| formula | space group | functional | remark | result | experimental value |
|---|---|---|---|---|---|
| Ga₂GeTe | I4̄2d | r2SCAN meta-GGA | - | a-axis lattice thermal conductivity at 300 K (r2SCAN, phonon BTE) 10.12 W/m-K; κL along b at 300 K (r2SCAN, phonon BTE) 10.12 W/m-K; κph ∥ c (300 K, BTE, r2SCAN) 9.20 W/m-K; phonon mean free path at 50% cumulative lattice thermal conductivity at 300 K (BTE, r2SCAN) 91.9 nm; lattice contribution to the thermal conductivity at 300 K (directional average, single isotope per element, r2SCAN + BTE) 10.10 W/m-K; four-phonon scattering fraction for heat-carrying modes at 300 K from the Boltzmann transport equation with r2SCAN 10.0 % | - |
| CdIn₂GeP₄ | I4̄2m | r²SCAN+rVV10 | - | a-axis lattice thermal conductivity at 300 K (r2SCAN, phonon BTE) 20.23 W/m-K; κL along b at 300 K (r2SCAN, phonon BTE) 20.23 W/m-K; κph ∥ c (300 K, BTE, r2SCAN) 19.31 W/m-K; phonon mean free path at 50% cumulative lattice thermal conductivity at 300 K (BTE, r2SCAN) 350.1 nm; lattice contribution to the thermal conductivity at 300 K (directional average, single isotope per element, r2SCAN + BTE) 20.70 W/m-K; four-phonon scattering fraction for heat-carrying modes at 300 K from the Boltzmann transport equation with r2SCAN 17.6 % | - |
| Y₃AlS₆ | Pnnm | r2SCAN meta-GGA | - | a-axis lattice thermal conductivity at 300 K (r2SCAN, phonon BTE) 0.69 W/m-K; κL along b at 300 K (r2SCAN, phonon BTE) 0.74 W/m-K; κph ∥ c (300 K, BTE, r2SCAN) 1.73 W/m-K; phonon mean free path at 50% cumulative lattice thermal conductivity at 300 K (BTE, r2SCAN) 2.4 nm; lattice contribution to the thermal conductivity at 300 K (directional average, single isotope per element, r2SCAN + BTE) 1.06 W/m-K; four-phonon scattering fraction for heat-carrying modes at 300 K from the Boltzmann transport equation with r2SCAN 14.8 % | - |
| CaZn₂Te₃ | Cc | r²SCAN+rVV10 | - | a-axis lattice thermal conductivity at 300 K (r2SCAN, phonon BTE) 0.81 W/m-K; κL along b at 300 K (r2SCAN, phonon BTE) 0.90 W/m-K; κph ∥ c (300 K, BTE, r2SCAN) 0.77 W/m-K; phonon mean free path at 50% cumulative lattice thermal conductivity at 300 K (BTE, r2SCAN) 4.6 nm; lattice contribution to the thermal conductivity at 300 K (directional average, single isotope per element, r2SCAN + BTE) 0.82 W/m-K; four-phonon scattering fraction for heat-carrying modes at 300 K from the Boltzmann transport equation with r2SCAN 18.0 % | - |
| beta-YF₃ | - | r2SCAN meta-GGA | - | a-axis lattice thermal conductivity at 300 K (r2SCAN, phonon BTE) 4.99 W/m-K; κL along b at 300 K (r2SCAN, phonon BTE) 4.96 W/m-K; κph ∥ c (300 K, BTE, r2SCAN) 3.18 W/m-K; phonon mean free path at 50% cumulative lattice thermal conductivity at 300 K (BTE, r2SCAN) 11.5 nm; lattice contribution to the thermal conductivity at 300 K (directional average, single isotope per element, r2SCAN + BTE) 4.38 W/m-K; four-phonon scattering fraction for heat-carrying modes at 300 K from the Boltzmann transport equation with r2SCAN 6.0 % | - |
| alpha-BiTaO₄ | - | r²SCAN+rVV10 | - | a-axis lattice thermal conductivity at 300 K (r2SCAN, phonon BTE) 4.03 W/m-K; κL along b at 300 K (r2SCAN, phonon BTE) 2.78 W/m-K; κph ∥ c (300 K, BTE, r2SCAN) 2.67 W/m-K; phonon mean free path at 50% cumulative lattice thermal conductivity at 300 K (BTE, r2SCAN) 7.2 nm; lattice contribution to the thermal conductivity at 300 K (directional average, single isotope per element, r2SCAN + BTE) 3.17 W/m-K; four-phonon scattering fraction for heat-carrying modes at 300 K from the Boltzmann transport equation with r2SCAN 12.2 % | - |
| Cu₂InGaTe₄ | I4̄ | r2SCAN meta-GGA | - | a-axis lattice thermal conductivity at 300 K (r2SCAN, phonon BTE) 7.91 W/m-K; κL along b at 300 K (r2SCAN, phonon BTE) 7.91 W/m-K; κph ∥ c (300 K, BTE, r2SCAN) 7.64 W/m-K; phonon mean free path at 50% cumulative lattice thermal conductivity at 300 K (BTE, r2SCAN) 146.0 nm; lattice contribution to the thermal conductivity at 300 K (directional average, single isotope per element, r2SCAN + BTE) 7.93 W/m-K; four-phonon scattering fraction for heat-carrying modes at 300 K from the Boltzmann transport equation with r2SCAN 14.6 % | - |
| CdZn₂Se₃ | Cc | r2SCAN meta-GGA | - | a-axis lattice thermal conductivity at 300 K (r2SCAN, phonon BTE) 6.56 W/m-K; κL along b at 300 K (r2SCAN, phonon BTE) 5.72 W/m-K; κph ∥ c (300 K, BTE, r2SCAN) 6.23 W/m-K; phonon mean free path at 50% cumulative lattice thermal conductivity at 300 K (BTE, r2SCAN) 159.2 nm; lattice contribution to the thermal conductivity at 300 K (directional average, single isotope per element, r2SCAN + BTE) 6.29 W/m-K; four-phonon scattering fraction for heat-carrying modes at 300 K from the Boltzmann transport equation with r2SCAN 13.8 % | - |
| AgMg₂InSe₄ | Cm | r2SCAN meta-GGA | - | a-axis lattice thermal conductivity at 300 K (r2SCAN, phonon BTE) 0.94 W/m-K; κL along b at 300 K (r2SCAN, phonon BTE) 1.74 W/m-K; κph ∥ c (300 K, BTE, r2SCAN) 1.13 W/m-K; phonon mean free path at 50% cumulative lattice thermal conductivity at 300 K (BTE, r2SCAN) 8.2 nm; lattice contribution to the thermal conductivity at 300 K (directional average, single isotope per element, r2SCAN + BTE) 1.28 W/m-K; four-phonon scattering fraction for heat-carrying modes at 300 K from the Boltzmann transport equation with r2SCAN 29.8 % | - |
| MgHgS2 | P-4m2 | r²SCAN+rVV10 | - | a-axis lattice thermal conductivity at 300 K (r2SCAN, phonon BTE) 2.83 W/m-K; κL along b at 300 K (r2SCAN, phonon BTE) 2.83 W/m-K; κph ∥ c (300 K, BTE, r2SCAN) 1.22 W/m-K; phonon mean free path at 50% cumulative lattice thermal conductivity at 300 K (BTE, r2SCAN) 8.4 nm; lattice contribution to the thermal conductivity at 300 K (directional average, single isotope per element, r2SCAN + BTE) 2.32 W/m-K; four-phonon scattering fraction for heat-carrying modes at 300 K from the Boltzmann transport equation with r2SCAN 32.2 % | - |
| HfZr3O8 | P1 | r2SCAN meta-GGA | - | a-axis lattice thermal conductivity at 300 K (r2SCAN, phonon BTE) 7.81 W/m-K; κL along b at 300 K (r2SCAN, phonon BTE) 8.80 W/m-K; κph ∥ c (300 K, BTE, r2SCAN) 7.74 W/m-K; phonon mean free path at 50% cumulative lattice thermal conductivity at 300 K (BTE, r2SCAN) 44.3 nm; lattice contribution to the thermal conductivity at 300 K (directional average, single isotope per element, r2SCAN + BTE) 8.16 W/m-K; four-phonon scattering fraction for heat-carrying modes at 300 K from the Boltzmann transport equation with r2SCAN 2.5 % | - |
| Li2Ti4O9 | P-3c1 | r²SCAN+rVV10 | - | a-axis lattice thermal conductivity at 300 K (r2SCAN, phonon BTE) 4.35 W/m-K; κL along b at 300 K (r2SCAN, phonon BTE) 4.35 W/m-K; κph ∥ c (300 K, BTE, r2SCAN) 4.80 W/m-K; phonon mean free path at 50% cumulative lattice thermal conductivity at 300 K (BTE, r2SCAN) 25.7 nm; lattice contribution to the thermal conductivity at 300 K (directional average, single isotope per element, r2SCAN + BTE) 4.54 W/m-K; four-phonon scattering fraction for heat-carrying modes at 300 K from the Boltzmann transport equation with r2SCAN 7.2 % | - |
| MgHgCd₂S₄ | I4̄2m | r²SCAN+rVV10 | - | a-axis lattice thermal conductivity at 300 K (r2SCAN, phonon BTE) 2.10 W/m-K; κL along b at 300 K (r2SCAN, phonon BTE) 2.10 W/m-K; κph ∥ c (300 K, BTE, r2SCAN) 1.64 W/m-K; phonon mean free path at 50% cumulative lattice thermal conductivity at 300 K (BTE, r2SCAN) 28.5 nm; lattice contribution to the thermal conductivity at 300 K (directional average, single isotope per element, r2SCAN + BTE) 1.98 W/m-K; four-phonon scattering fraction for heat-carrying modes at 300 K from the Boltzmann transport equation with r2SCAN 35.0 % | - |
| Ag₂AlBS₄ | I4̄ | r2SCAN meta-GGA | - | a-axis lattice thermal conductivity at 300 K (r2SCAN, phonon BTE) 1.28 W/m-K; κL along b at 300 K (r2SCAN, phonon BTE) 1.28 W/m-K; κph ∥ c (300 K, BTE, r2SCAN) 1.16 W/m-K; phonon mean free path at 50% cumulative lattice thermal conductivity at 300 K (BTE, r2SCAN) 5.2 nm; lattice contribution to the thermal conductivity at 300 K (directional average, single isotope per element, r2SCAN + BTE) 1.25 W/m-K; four-phonon scattering fraction for heat-carrying modes at 300 K from the Boltzmann transport equation with r2SCAN 28.4 % | - |
| Ba₂EuNbO₆ | C2/m | r2SCAN meta-GGA | without scattering by spins | a-axis lattice thermal conductivity at 300 K (r2SCAN, phonon BTE) 1.38 W/m-K; κL along b at 300 K (r2SCAN, phonon BTE) 1.36 W/m-K; κph ∥ c (300 K, BTE, r2SCAN) 1.43 W/m-K; lattice contribution to the thermal conductivity at 300 K (directional average, single isotope per element, r2SCAN + BTE) 1.40 W/m-K; LTC in the direction of easiest heat flow at 300 K from the phonon Boltzmann equation at the r2SCAN level 1.45 W/m-K | - |
| ordered Ge₀.₂₅Si₀.₇₅ | P4̄m2 | r2SCAN meta-GGA | - | a-axis lattice thermal conductivity at 300 K (r2SCAN, phonon BTE) 92.48 W/m-K; κL along b at 300 K (r2SCAN, phonon BTE) 92.48 W/m-K; κph ∥ c (300 K, BTE, r2SCAN) 69.92 W/m-K; phonon mean free path at 50% cumulative lattice thermal conductivity at 300 K (BTE, r2SCAN) 1210.4 nm; lattice contribution to the thermal conductivity at 300 K (directional average, single isotope per element, r2SCAN + BTE) 95.29 W/m-K; four-phonon scattering fraction for heat-carrying modes at 300 K from the Boltzmann transport equation with r2SCAN 6.0 % | Ge0.25Si0.75 (alloy, amorphous): thermal conductivity = 0.76 W/(m K) (298 K, sputtered film, out-of-plane), thermal conductivity = 0.76 W/(m K) (film, differential 3-omega) |
| molybdenite (MoS₂) | P6₃/mmc | r²SCAN+rVV10 | - | a-axis lattice thermal conductivity at 300 K (r2SCAN, phonon BTE) 99.57 W/m-K; κL along b at 300 K (r2SCAN, phonon BTE) 99.57 W/m-K; κph ∥ c (300 K, BTE, r2SCAN) 4.33 W/m-K; phonon mean free path at 50% cumulative lattice thermal conductivity at 300 K (BTE, r2SCAN) 157.3 nm; lattice contribution to the thermal conductivity at 300 K (directional average, single isotope per element, r2SCAN + BTE) 81.25 W/m-K; four-phonon scattering fraction for heat-carrying modes at 300 K from the Boltzmann transport equation with r2SCAN 2.1 % | thermal conductivity = 80 W/(m K) (in the basal plane, 295 K, time-domain thermoreflectance), thermal conductivity = 4.75 W/(m K) (along c, 295 K, time-domain thermoreflectance) |
| beta-NaFeO2-type CdGeN₂ | - | r²SCAN+rVV10 | - | a-axis lattice thermal conductivity at 300 K (r2SCAN, phonon BTE) 23.55 W/m-K; κL along b at 300 K (r2SCAN, phonon BTE) 28.87 W/m-K; κph ∥ c (300 K, BTE, r2SCAN) 28.12 W/m-K; phonon mean free path at 50% cumulative lattice thermal conductivity at 300 K (BTE, r2SCAN) 489.1 nm; lattice contribution to the thermal conductivity at 300 K (directional average, single isotope per element, r2SCAN + BTE) 27.83 W/m-K; four-phonon scattering fraction for heat-carrying modes at 300 K from the Boltzmann transport equation with r2SCAN 5.0 % | - |
| CaTa2O6 | Pnma | r2SCAN meta-GGA | - | a-axis lattice thermal conductivity at 300 K (r2SCAN, phonon BTE) 4.27 W/m-K; κL along b at 300 K (r2SCAN, phonon BTE) 9.82 W/m-K; κph ∥ c (300 K, BTE, r2SCAN) 3.69 W/m-K; phonon mean free path at 50% cumulative lattice thermal conductivity at 300 K (BTE, r2SCAN) 23.2 nm; lattice contribution to the thermal conductivity at 300 K (directional average, single isotope per element, r2SCAN + BTE) 5.98 W/m-K; four-phonon scattering fraction for heat-carrying modes at 300 K from the Boltzmann transport equation with r2SCAN 5.3 % | - |
| NaInS₂ | R3̄m | r2SCAN meta-GGA | - | a-axis lattice thermal conductivity at 300 K (r2SCAN, phonon BTE) 3.36 W/m-K; κL along b at 300 K (r2SCAN, phonon BTE) 3.36 W/m-K; κph ∥ c (300 K, BTE, r2SCAN) 1.89 W/m-K; phonon mean free path at 50% cumulative lattice thermal conductivity at 300 K (BTE, r2SCAN) 11.9 nm; lattice contribution to the thermal conductivity at 300 K (directional average, single isotope per element, r2SCAN + BTE) 2.87 W/m-K; four-phonon scattering fraction for heat-carrying modes at 300 K from the Boltzmann transport equation with r2SCAN 9.5 % | - |
| K2GdCl5 | Pnma | r²SCAN+rVV10 | without scattering by spins | a-axis lattice thermal conductivity at 300 K (r2SCAN, phonon BTE) 0.71 W/m-K; κL along b at 300 K (r2SCAN, phonon BTE) 1.13 W/m-K; κph ∥ c (300 K, BTE, r2SCAN) 0.75 W/m-K; lattice contribution to the thermal conductivity at 300 K (directional average, single isotope per element, r2SCAN + BTE) 0.87 W/m-K; LTC in the direction of easiest heat flow at 300 K from the phonon Boltzmann equation at the r2SCAN level 1.13 W/m-K | - |
| La₆MoO₁₂ | R3̄ | r2SCAN meta-GGA | - | a-axis lattice thermal conductivity at 300 K (r2SCAN, phonon BTE) 2.73 W/m-K; κL along b at 300 K (r2SCAN, phonon BTE) 2.73 W/m-K; κph ∥ c (300 K, BTE, r2SCAN) 3.42 W/m-K; phonon mean free path at 50% cumulative lattice thermal conductivity at 300 K (BTE, r2SCAN) 38.1 nm; lattice contribution to the thermal conductivity at 300 K (directional average, single isotope per element, r2SCAN + BTE) 2.96 W/m-K; four-phonon scattering fraction for heat-carrying modes at 300 K from the Boltzmann transport equation with r2SCAN 6.3 % | - |
| Ag₂MgGeS₄ | I4̄ | r²SCAN+rVV10 | - | a-axis lattice thermal conductivity at 300 K (r2SCAN, phonon BTE) 0.61 W/m-K; κL along b at 300 K (r2SCAN, phonon BTE) 0.61 W/m-K; κph ∥ c (300 K, BTE, r2SCAN) 0.51 W/m-K; phonon mean free path at 50% cumulative lattice thermal conductivity at 300 K (BTE, r2SCAN) 2.8 nm; lattice contribution to the thermal conductivity at 300 K (directional average, single isotope per element, r2SCAN + BTE) 0.58 W/m-K; four-phonon scattering fraction for heat-carrying modes at 300 K from the Boltzmann transport equation with r2SCAN 37.1 % | - |
| Ba2In2O5 | Ima2 | r2SCAN meta-GGA | - | a-axis lattice thermal conductivity at 300 K (r2SCAN, phonon BTE) 2.72 W/m-K; κL along b at 300 K (r2SCAN, phonon BTE) 2.63 W/m-K; κph ∥ c (300 K, BTE, r2SCAN) 2.94 W/m-K; phonon mean free path at 50% cumulative lattice thermal conductivity at 300 K (BTE, r2SCAN) 45.3 nm; lattice contribution to the thermal conductivity at 300 K (directional average, single isotope per element, r2SCAN + BTE) 2.77 W/m-K; four-phonon scattering fraction for heat-carrying modes at 300 K from the Boltzmann transport equation with r2SCAN 8.2 % | - |
| BeGeAs₂ | I4̄2d | r2SCAN meta-GGA | - | a-axis lattice thermal conductivity at 300 K (r2SCAN, phonon BTE) 46.39 W/m-K; κL along b at 300 K (r2SCAN, phonon BTE) 46.39 W/m-K; κph ∥ c (300 K, BTE, r2SCAN) 45.22 W/m-K; phonon mean free path at 50% cumulative lattice thermal conductivity at 300 K (BTE, r2SCAN) 332.0 nm; lattice contribution to the thermal conductivity at 300 K (directional average, single isotope per element, r2SCAN + BTE) 48.74 W/m-K; four-phonon contribution to the total scattering rate of heat-carrying phonons at 300 K (r2SCAN) 6.09 % | - |
| ZnSnAsP | I2₁2₁2₁ | r²SCAN+rVV10 | - | a-axis lattice thermal conductivity at 300 K (r2SCAN, phonon BTE) 24.48 W/m-K; κL along b at 300 K (r2SCAN, phonon BTE) 25.81 W/m-K; κph ∥ c (300 K, BTE, r2SCAN) 23.29 W/m-K; phonon mean free path at 50% cumulative lattice thermal conductivity at 300 K (BTE, r2SCAN) 713.8 nm; lattice contribution to the thermal conductivity at 300 K (directional average, single isotope per element, r2SCAN + BTE) 25.38 W/m-K; Γ_4ph/Γ_total of heat-carrying phonons (r2SCAN+vdW, 300 K) 11.7 % | ZnSnAsP (alloy, I-42d): thermal conductivity = 2.3 W/(m K) (300 K, flash thermal diffusivity) |
| Y₂MnFeO₆ | P2₁/c | r2SCAN meta-GGA | without scattering by electrons or spins | a-axis lattice thermal conductivity at 300 K (r2SCAN, phonon BTE) 3.96 W/m-K; κL along b at 300 K (r2SCAN, phonon BTE) 3.62 W/m-K; κph ∥ c (300 K, BTE, r2SCAN) 4.60 W/m-K; lattice contribution to the thermal conductivity at 300 K (directional average, single isotope per element, r2SCAN + BTE) 4.08 W/m-K; LTC in the direction of easiest heat flow at 300 K from the phonon Boltzmann equation at the r2SCAN level 4.70 W/m-K | - |
| epsilon-MoO₃ | - | r²SCAN+D4 | - | a-axis lattice thermal conductivity at 300 K (r2SCAN, phonon BTE) 9.42 W/m-K; κL along b at 300 K (r2SCAN, phonon BTE) 12.74 W/m-K; κph ∥ c (300 K, BTE, r2SCAN) 2.59 W/m-K; four-phonon scattering fraction for heat-carrying modes at 300 K from the Boltzmann transport equation with r2SCAN 10.9 %; phonon mean free path at 50% cumulative lattice thermal conductivity at 300 K (BTE, r2SCAN) 15.4 nm; lattice contribution to the thermal conductivity at 300 K (directional average, single isotope per element, r2SCAN + BTE) 8.22 W/m-K | - |
| BiMgO₃ | R3 | r2SCAN meta-GGA | - | a-axis lattice thermal conductivity at 300 K (r2SCAN, phonon BTE) 3.49 W/m-K; κL along b at 300 K (r2SCAN, phonon BTE) 3.49 W/m-K; κph ∥ c (300 K, BTE, r2SCAN) 3.61 W/m-K; phonon mean free path at 50% cumulative lattice thermal conductivity at 300 K (BTE, r2SCAN) 56.0 nm; lattice contribution to the thermal conductivity at 300 K (directional average, single isotope per element, r2SCAN + BTE) 3.54 W/m-K; four-phonon scattering fraction for heat-carrying modes at 300 K from the Boltzmann transport equation with r2SCAN 6.0 % | - |
| KSb | P2₁/c | r2SCAN meta-GGA | - | a-axis lattice thermal conductivity at 300 K (r2SCAN, phonon BTE) 0.53 W/m-K; κL along b at 300 K (r2SCAN, phonon BTE) 0.85 W/m-K; κph ∥ c (300 K, BTE, r2SCAN) 0.60 W/m-K; phonon mean free path at 50% cumulative lattice thermal conductivity at 300 K (BTE, r2SCAN) 16.5 nm; lattice contribution to the thermal conductivity at 300 K (directional average, single isotope per element, r2SCAN + BTE) 0.65 W/m-K; four-phonon scattering fraction for heat-carrying modes at 300 K from the Boltzmann transport equation with r2SCAN 7.9 % | - |
| orthorhombic AgInS₂ | - | r2SCAN meta-GGA | - | a-axis lattice thermal conductivity at 300 K (r2SCAN, phonon BTE) 0.82 W/m-K; κL along b at 300 K (r2SCAN, phonon BTE) 0.86 W/m-K; κph ∥ c (300 K, BTE, r2SCAN) 0.96 W/m-K; phonon mean free path at 50% cumulative lattice thermal conductivity at 300 K (BTE, r2SCAN) 26.6 nm; lattice contribution to the thermal conductivity at 300 K (directional average, single isotope per element, r2SCAN + BTE) 0.88 W/m-K; four-phonon scattering fraction for heat-carrying modes at 300 K from the Boltzmann transport equation with r2SCAN 33.2 % | - |
| Gd5Ru2O12 | C2/m | r2SCAN meta-GGA | without scattering by spins | a-axis lattice thermal conductivity at 300 K (r2SCAN, phonon BTE) 8.92 W/m-K; κL along b at 300 K (r2SCAN, phonon BTE) 11.51 W/m-K; κph ∥ c (300 K, BTE, r2SCAN) 8.10 W/m-K; lattice contribution to the thermal conductivity at 300 K (directional average, single isotope per element, r2SCAN + BTE) 9.68 W/m-K; LTC in the direction of easiest heat flow at 300 K from the phonon Boltzmann equation at the r2SCAN level 11.51 W/m-K | - |